- BaCu2O2 (I41/amd), +1.5% shear strain between [100] and [001]: PET-OMat-S (machine-learned potential) lowest optical phonon at the zone centre (negative if imaginary) 41.92 cm⁻¹
- MgTlSbCl₆ (#149): rVV10+SOC (remark: doubtful: it relaxed to a cell whose proportions differ from the given one's by over 8%) volume 30 Å³ per atom
- In₆N₃PAs₂ (#157), 2 GPa: PET-MAD-S 1.6 (machine-learned potential) lowest optical phonon at the zone centre (negative if imaginary) 63.61 cm⁻¹
- MgScCuSn (#216): hybrid DFT (HSE06) volume 19 Å³ per atom
- Cu₃GaS₄ (#121): MS-B86bl formation energy -0.3 eV per atom
- MgGa₂GeN₄ (#121): DFT-LDA volume 11 Å³ per atom
- GeSi₂ (#74), ε_[010] = +0.5%, uniaxial: DFT (PBEsol) (remark: without LO-TO splitting) highest zone-center phonon frequency 492 cm⁻¹
- LaBiO₂S (#11): DFT (r2SCAN) formation energy -2.2 eV per atom
- CuAg (#191), cell parameters taken from CuIn: DFT (r2SCAN) density of states within about 0.2 eV of the Fermi level 0.305 states/eV per atom
- TiAg (#51): PET-OMat-S (machine-learned potential) (remark: without LO-TO splitting) highest zone-center phonon frequency 201 cm⁻¹
- Ru3PtNi2 (P3m1): vdW-DF net magnetic moment 0.2 μB per atom
- RuPt₂ (#139): GAM density of states within about 0.2 eV of the Fermi level 1.226 states/eV per atom, mean Fermi velocity 2.967 10⁵ m/s
- ordered Cs₀.₅Rb₀.₅S (#44): DFT (PBEsol) bulk modulus 15 GPa
- BaWS₄ (#88): DFT (r2SCAN) volume 29 Å³ per atom
- YTlSe₂ (#194): MN15-L computed band gap 1.3 eV
- ScTaMo₄ (#216): DFT (PBEsol) Drude plasma energy (mean over directions) 4.855 eV, resistivity times mean free path, ρλ (mean over directions) 12.84 10⁻¹⁶ Ω m², Poisson's ratio (Hill average) 0.352, longitudinal speed of sound in a polycrystal 5.540 km/s, transverse speed of sound in a polycrystal 2.647 km/s, elastic Debye temperature 344.3 K
- Zn₆Se₂Te₃S (#5): DFT (PBEsol) volume 20 Å³ per atom
- Ca₂AuAg (#225): DFT (PBEsol) volume 23 Å³ per atom
- MnRuAuAl (#216): r2SCAN+SOC net magnetic moment 1.2 μB per atom
- Ti₂Ru₂NiCuAl₂ (#115): DFT (r2SCAN) resistivity at 300 K 22 μΩ cm
- BaSnHgO₂Cl₂ (#8): DFT (r2SCAN) computed band gap 2.7 eV
- SrMn₂As₂ (#164): DFT (r2SCAN) (remark: not the ground state; doubtful: it relaxed to a cell whose proportions differ from the given one's by over 8%) density of states within about 0.2 eV of the Fermi level 0.222 states/eV per atom, spin polarisation near the Fermi level -48.70 %, largest spin moment on one atom 4.486 μB [experimental value: SrMn2As2 (trigonal CaAl2Si2-type, P-3m1): ordered moment = 3.6 μB (for Mn, neutron diffraction)]
- ordered Sc₀.₅In₀.₅N (#141): DD-r2SCANH computed band gap 2.5 eV
- HfTiMoPd (#216): DFT (PBEsol) density of states within about 0.2 eV of the Fermi level 0.442 states/eV per atom, mean Fermi velocity 3.859 10⁵ m/s, shear modulus (Hill average) 76.74 GPa, Young's modulus (Hill average) 201.7 GPa, elastic constant C11 294.5 GPa, elastic constant C12 124.1 GPa